DFT results

Formula; Space group; Case; Functional; Remark; Result; measured
RhTeBr; P3m1; Pd_Rh center, 1 in 9; HSE06; doubtful: it includes the strain energy of another functional's geometry; substitution energy E_sub 1.2 eV; -
Ca5Li; P-1; -; PBEsol; doubtful; density of states within about 0.4 eV of the Fermi energy 1.189 states/eV per atom; -
ordered PbS0.75Se0.25; P21/m; (010) facet, 10.5 Å film; HISS+SOC; -; computed minimum vertical band gap 1.342 eV; -
TiTaCo2; P4/mmm; (110) surface, 6.0 Å film; EAM (force field); -; γ_surf 1.9 J/m2; -
SrZnO2; Pna21; -; PBEsol+D3(BJ); -; "computed largest spacing between adjacent energy levels near the Fermi level 1.971 eV; computed HOMO-LUMO energy gap ΔEHL 1.971 eV"; SrZnO2 (Pnma): band gap = 3.95 eV (nanostructure, optical absorption edge)
TeAsCl; P63mc; sheet, 1 layer; r²SCAN+rVV10; doubtful; ionisation energy 7.3 eV; -
V3Mo2Rh; P4/mmm; (101) facet, 8.6 Å film; r²SCAN; -; density of states within about 0.2 eV of the Fermi energy 0.945 states/eV per atom; -
Fe15Pd; Pm-3m; neutral Pd_Fe center (site 4 of 4), 32-atom cell; r²SCAN+rVV10; -; "density of states within about 0.4 eV of the Fermi energy 0.593 states/eV per atom; spin polarization P close to the Fermi level -56.28 %; total spin moment per cell 79.07 μB; largest atomic spin magnetic moment 2.858 μB"; -
scheelite-type scandium orthovanadate; -; Re_V center, 1 in 8; PBEsol; doubtful: the moment doesn't fit the electron count, so bands are partly filled on this k-mesh; "total spin moment per cell 0.782 μB; largest atomic spin magnetic moment 0.263 μB"; -
MnPd3Al4; P4/mmm; -; PBEsol; -; "density of states within about 0.4 eV of the Fermi energy 0.493 states/eV per atom; spin polarization P close to the Fermi level -33.37 %; largest atomic spin magnetic moment 1.397 μB"; -
Ni3In2; P63/mmc; (10-11) facet, 8.5 Å film; r²SCAN; -; "average nearest-neighbor distance ⟨dNN⟩ 2.494 Å; slab thickness between the outermost nuclei 7.848 Å; closest atom–atom distance 2.366 Å"; -
NbNiSi; P4/nmm; (100) surface, 7.1 Å film; r²SCAN; -; γ_surf 2.9 J/m2; -
Ti2Ni3; Cmcm; (001) facet, 6.4 Å film; PBEsol; -; density of states within about 0.2 eV of the Fermi energy 0.883 states/eV per atom; -
SiO2; P21/c; (001) surface, 4.1 Å film; PBEsol; -; γ_surf 0.5 J/m2; SiO2 (phase not stated): mean surface energy = 0.3 J/m²
TiMoSiGe; Pmm2; In_Ge center, 1 in 8; OFR2; -; density of states within about 0.4 eV of the Fermi energy 0.682 states/eV per atom; -
Ag2HgGeTe4; I-4; Co_Ag center (site 1 of 2), 1 in 8; r²SCAN; doubtful: the run may have ended in a false, metastable or unconverged electronic or spin state; substitution energy E_sub 0.6 eV; -
ordered PbSnS1.5Se0.5; P4mm; (110) facet, 11.7 Å film; HISS+SOC; -; E_vac − E_CBM 3.2 eV; -
La2Ru2CGe2; C2/m; P_C center, 1 in 4; vdW-DF3-opt1; doubtful: it includes the strain energy of another functional's geometry; substitution energy E_sub -1.1 eV; -
TaPt; Pmma; -; HSEsol; -; density of states within about 0.4 eV of the Fermi energy 0.588 states/eV per atom; -
Sb2Se2Te; R-3m; C_Se center, 1 in 14; HSE06+D3(BJ); -; computed largest spacing between adjacent energy levels near the Fermi level 0.741 eV; -
GaAl2P3; P63mc; -; mBJ; -; "computed largest spacing between adjacent energy levels near the Fermi level 2.329 eV; computed HOMO-LUMO energy gap ΔEHL 2.329 eV"; -
2H-BaNiO3; P63/mmc; Sc substituting for Ba, 1 in 6; r²SCANh; -; "computed largest spacing between adjacent energy levels near the Fermi level 2.514 eV; computed HOMO-LUMO energy gap ΔEHL 2.514 eV; total spin moment per cell 1 μB; largest atomic spin magnetic moment 0.902 μB"; -
GaGeSb; R-3m; (10-11) surface, 14.5 Å film; PBEsol; -; density of states within about 0.2 eV of the Fermi energy 0.299 states/eV per atom; -
Au4ZnGe; Fddd; (010) facet, 8.9 Å film; PBEsol; -; computed band gap 0.0 eV; -